DFT results

With HSE06, we obtain for Ag₂ZnSiTe₄ (space group I4̄) a computed smallest direct gap of 1.56 eV.
With r²SCAN+rVV10, we obtain for Rb₁₂Th₆Se₁₉ (space group P1) a magnetic moment of 0.00 μB per atom.
Calculations on BaLaThCu₃Bi₃Sb (space group Cc) with r²SCAN+rVV10 yield a heat of formation of -0.70 eV/atom.
Calculations on CaPb₄Te₅ (space group I4/m) with DD-RSH-CAM with spin-orbit coupling yield a computed band gap of 0.83 eV.
With isotropic Eliashberg theory in r²SCAN, we obtain for Zr₄Nb₄Ni (space group C2/m) a T_c (isotropic Migdal–Eliashberg) of 13.3 K.
With linear response in r²SCAN, we obtain for β-SrSi2 (space group I41/amd) (spin-orbit: if heavy) a total EPC strength of 0.39.
With r²SCAN+U, we obtain for BiFeWO₆ (space group Pna2₁) a max. atomic moment of 3.97 μ_B, a net magnetization of 0.00 T and an energetic preference for ferromagnetism over the lowest-lying alternative ordering of -13.1 meV per magnetic atom.
Calculations on Cd2Ge2AsP3 (space group P2221) with r2SCAN yield a D_calc of 4.83 g/cm³, an energy above the lowest-energy combination of other phases of 4 meV per atom and a crystal binding energy relative to isolated atoms of 3.03 eV/atom.
Calculations on Be₂(NH₃)B₂N₂F₄ (space group P3) (carriers: holes) with HSE06 yield a smallest principal hole effective mass (HSE06) of 0.64 m_e, an assured hole density-of-states effective mass (HSE06) of 2.53 m_e, a valence-band N_v*K* at the HSE06 level of 4.3, an assured HSE06 complexity factor for holes of 4.3 and a HSE06 minimum direct VB1–VB2 splitting near the VBM of 2.67 eV.
Calculations on BaSeS (space group Ima2) (temperature: 300) with Boltzmann equation in PET-MAD, on a structure that the potential relaxed and DFT didn't yield a mean lattice thermal conductivity κ_L at 300 K (BTE, machine learning potential) of 2.40 W/m-K, a κ_L along the highest-κ_L direction (BTE, MLIP, 300 K) of 2.51 W/m-K, a lowest directional lattice thermal conductivity at 300 K from the Boltzmann transport equation with a machine-learning interatomic potential of 2.29 W/m-K, a ratio of largest to smallest principal lattice thermal conductivity at 300 K from the phonon Boltzmann equation with a machine-learnt potential of 1.10, an isotopically pure mean κ_L at 300 K (MLIP, BTE) of 2.42 W/m-K and a phonon ⟨Γ/ω⟩ at 300 K (MLIP, BTE) of 3.09 %.
With r2SCAN, we obtain for Ba3CaAlO4(AsO4) (space group Pc) a compression modulus of 75 GPa.
Calculations on Mg₇Si₈O₂₂(O₂) (space group C2/m) with r2SCAN yield a shear modulus μ of 49 GPa and a Young's modulus of 125 GPa.
With r2SCAN, we obtain for GaBO₃ (gallium orthoborate) (space group P2₁) a D_calc of 4.17 g/cm³, an energy above the lowest-energy combination of other phases of 90 meV per atom and a crystal binding energy relative to isolated atoms of 5.76 eV/atom.
Experiment gives FeNi2 (alloy, Fm-3m) a saturation moment per atom of 1.444 μB (2 K, SQUID). With r2SCAN, we obtain for FeNi2 (space group P4/mmm) a max. atomic moment of 3.16 μ_B, a net magnetization of 1.57 T, a Fermi-level spin polarization magnitude of 48 % and an energetic preference for ferromagnetism over the lowest-lying alternative ordering of 41 meV per magnetic atom.
Calculations on Mg₂HgSe₃ (space group P3m1) with r2SCAN yield a heat of formation of -1.05 eV/atom.
Calculations on NbVO5 (space group P21/c) with r²SCAN+U yield a D_calc of 3.27 g/cm³ and an energy above the lowest-energy combination of other phases of -34 meV per atom.
With PBEsol, we obtain for Pt₃Ge₂ (space group C2/m) a heat of formation of -0.36 eV/atom.
Calculations on HfWB4 (space group Pbam) (no spin) with r2SCAN yield a V/N of 9.8 Å^3/atom.
With r2SCAN, we obtain for K₃Sn(B₁₂Br₁₂)Br₃ (space group R3) a heat of formation of -0.83 eV/atom.
With r2SCAN, we obtain for LaAgOTe (space group R3̄m) a V/N of 23.2 Å^3/atom.
With r²SCAN+rVV10, we obtain for NaYZn₂Te₄ (space group P3̄m1) a compression modulus of 39 GPa.
Calculations on Li₃MgB₆C₆ (space group P312) with r2SCAN yield a shear modulus μ of 92 GPa and a Young's modulus of 228 GPa.
Calculations on BaSrBiAlO₆ (space group I4̄) with r2SCAN yield a magnetic moment of 0.00 μB per atom.
Calculations on RbNaMgBr2Cl2 (space group P21/c) with r2SCAN yield a magnetic moment of 0.00 μB per atom.
With HSE06, we obtain for Li₃Hf₄Ni₄In₃Sn (space group R3m) a computed smallest direct gap of 0.70 eV, a D_calc of 9.84 g/cm³ and an energy above the lowest-energy combination of other phases of 45 meV per atom.
Calculations on InAsSe₃ (space group Pnma) with r²SCAN+rVV10 yield a heat of formation of -0.38 eV/atom.
Measurements on In0.25Ga0.75N (alloy, P63mc) find a thermal conductivity of 2.8 W/(m K) (film, 608 nm, 295 K, time-domain thermoreflectance). Calculations on InGa3N4 (space group P63mc) (temperature: 300) with r2SCAN yield a largest principal value of the r2SCAN BTE lattice thermal conductivity tensor at 300 K of 88.00 W/m-K, an isotope-pure κ_ph at T = 300 K, averaged over directions (BTE, r2SCAN) of 86.49 W/m-K, a four-phonon contribution to the total scattering rate of heat-carrying phonons at 300 K (BTE, r2SCAN) of 4.3 %, a MFP below which phonons contribute 50% of κ_lat at 300 K (r²SCAN, BTE) of 367.2 nm, a lattice thermal conductivity along the a axis at 300 K from the Boltzmann transport equation with r2SCAN of 74.61 W/m-K and a κ_lat,b (300 K, BTE, r2SCAN) of 74.61 W/m-K.
Calculations on the Sc₃Ru₄Sn(113) surface (space group P4/mmm) with r2SCAN yield a vacuum work function of 4.07 eV.
Calculations on orthorhombic beryllium silicon nitride (space group Pna2₁) (temperature: 300, grain: 20) with Boltzmann equation in r²SCAN yield a direction-averaged lattice contribution to the thermal conductivity at 300 K from Boltzmann transport theory at the r2SCAN level of 144.62 W/m-K, a 300 K lattice thermal conductivity (LTC) in the lowest-κ direction from r2SCAN Boltzmann transport calculations of 140.44 W/m-K, a r2SCAN Boltzmann-transport lattice thermal conductivity anisotropy (highest/lowest direction) at 300 K of 1.05, a mean phonon Γ/ω at 300 K (r2SCAN BTE) of 0.16 %, a relative coherence contribution to the lattice thermal conductivity at 300 K (BTE, r2SCAN) of 0.18 % and a r2SCAN orientationally averaged lattice thermal conductivity κ_lat for 20 nm grains at 300 K of 21.5 W/m-K.
With r2SCAN, we obtain for HfMnCo₂ (space group Fm3̄m) a max. atomic moment of 3.48 μ_B, a net magnetization of 1.09 T, a Fermi-level spin polarization magnitude of 65 % and an energetic preference for ferromagnetism over the lowest-lying alternative ordering of 149 meV per magnetic atom.
With r2SCAN, we obtain for La₄PtCSe₂ (space group R3̄m) a magnetic moment of 0.00 μB per atom.
Calculations on Li3Hf3Ta2Co5Ge5 (space group R3m) with r²SCAN+rVV10 yield a heat of formation of -0.47 eV/atom.